GdEuB12 (Fm-3m) was studied in PBE+U, where its E_form equals -0.45 eV per atom. Ba2SrTi3O9 (Pmm2) (uniaxially strained by -3.6% along [001]) was studied in PBE, where its distance from strontium to the furthest atom in its first coordination sphere equals 3.444 Å and its average Poisson strain equals 0.826 %. Within HSE06@PBE, a sheet of HfSn2S5Se (+1.5% biaxial strain in its plane) is found to have a calculated electronic band gap of 1.57 eV. Within PET-OMat-S (machine-learned potential), Ag2CeAs2 (P-3m1) is found to have an elastic stiffness constant C44 of 23.24 GPa, an isotropic Poisson ratio (VRH) of 0.315, a polycrystalline longitudinal sound velocity of 3.946 km s⁻¹, a transverse elastic wave velocity in the polycrystal of 2.049 km s⁻¹ and a Debye characteristic temperature from elastic data of 242.7 K. A sheet of ordered In0.75Ga0.25Se was studied in PBE (remark: doubtful), where its conduction band minimum below the vacuum level equals 4.20 eV. Within LDA, Pt3Zn3Sn2 (Pmm2) (uniaxially strained by -2% along [100]) is found to have a DOS near EF (about ±0.2 eV) of 0.337 states/eV per atom. wurtzite GaN (P63mc) (-2% uniaxial strain along [0001]) was studied in GFN1-xTB (tight binding), where its elastic strain energy equals 3.010 meV per atom and its σ (uniaxial, tension positive) equals -3.725 GPa. Within PBEsol, CaCr4O8 (R-3m) is found to have an E_form of -2.17 eV per atom. Within LDA, PbGeSbAs (R3m) is found to have a DOS near EF (about ±0.2 eV) of 0.323 states/eV per atom and a Fermi-surface average of vF of 10.42 10⁵ m/s. CaSnZr2O6 (P4/mmm) was studied in WC (remark: doubtful), where its hole conductivity effective mass (directional harmonic mean) equals 1.799 m₀. Within GFN1-xTB (tight binding), InAs (indium arsenide) (+2% equibiaxial strain in (110)) is found to have an elastic strain energy of 5.034 meV per atom and a mean in-plane normal stress in the tension-positive convention of 1.467 GPa. Within HSE06@PBE, As3SbSeTe5 (Cm) is found to have a calculated minimum direct band gap of 0.570 eV. Sn5Si3 (Cm) was studied in AM05, where its calculated electronic band gap equals 0.00 eV. Within LDA, Ba2PbAs2 (Cmc2_1) is found to have an average volume per atom of 32.2 A^3/atom. Within r²SCANh, HfZrS2Se2 (P3m1) (+2.4% biaxial strain in the (0001) plane, other dimensions held) is found to have a calculated minimum direct band gap of 1.927 eV. Within MACE-MPA-0 (machine-learned potential), ordered Mg0.375Zn0.625O (Amm2) is found to have an average volume per atom of 12.9 A^3/atom. Within PBE, ordered Sn0.25Ge0.75O2 (C2/m) (-0.5% equibiaxial strain in (001)) is found to have a unit-cell edge length a of 9.055 Å, a b of 5.973 Å, a lattice constant c of 4.610 Å, a theoretical density of 6.188 g cm⁻³, an average distance from each atom to its closest neighbor of 1.919 Å and a d_min(O–first shell) of 1.892 Å. ordered In0.25Ga0.75Te0.25Se0.75 (P3m1) (uniaxially strained by +1% along [11-20]) was studied in PBE+D3(BJ), where its average volume per atom equals 27.1 A^3/atom. Within PBE, CuCrO2 (cuprous chromite) (C2/m) is found to have an average volume per atom of 11.0 A^3/atom. Measurements on CuCrO2 (R-3m) find a volume of 10.91 Å³/atom (diffraction). GeSe (germanium selenide) (P6_3mc) (under an applied pressure of 2 GPa) was studied in PBEsol, where its average volume per atom equals 26.1 A^3/atom. Experimentally, GeSe (Pnma) at ambient pressure has a volume of 22.91 Å³/atom (diffraction). Within PBEsol, AgLiH2O2 (Pm) (under an applied pressure of 12 GPa) (remark: doubtful) is found to have a DOS near EF (about ±0.2 eV) of 0.031 states/eV per atom. Within EAM (force field), AgNi (P3m1) (remark: without LO-TO splitting) is found to have a highest phonon wavenumber at q = 0 (without LO–TO splitting) of 258 cm-1. CaHfO2F2 (R3m) (uniaxially strained by -2.4% along [11-20]) was studied in PBE, where its elastic strain energy equals 2.640 meV per atom and its σ (uniaxial, tension positive) equals -2.924 GPa. Fe2Co3Ni3 (P4mm) was studied in LAK, where its average volume per atom equals 11.6 A^3/atom. Within PBE, CoNiAl2 (Imm2) is found to have an average volume per atom of 11.9 A^3/atom. NbTiN (Pmn2_1) was studied in PBEsol, where its E_form equals -1.42 eV per atom. Within PET-MAD-S 1.6 (machine-learned potential), ordered In0.25Ga0.25Al0.5P (P-4m2) is found to have an E_form of -0.58 eV per atom. In2Al2AsSb3 (Imm2) was studied in PBE, where its average volume per atom equals 25.6 A^3/atom. GeSiCSn (P3m1) was studied in MACE-MPA-0 (machine-learned potential), where its E_form equals 0.40 eV per atom. AlB2N2P (Cm) was studied in PW91, where its hole conductivity effective mass (directional harmonic mean) equals 0.506 m₀. Within PET-MAD-S 1.6 (machine-learned potential), cubic zirconium nitride (+2.4% equibiaxial strain in (001)) is found to have an elastic strain energy of 21.39 meV per atom and a mean in-plane normal stress in the tension-positive convention of 11.14 GPa. Ga3PAs2 (I-4m2) (with the lattice vectors of Al3PAs2) was studied in PBE, where its calculated electronic band gap equals 0.63 eV.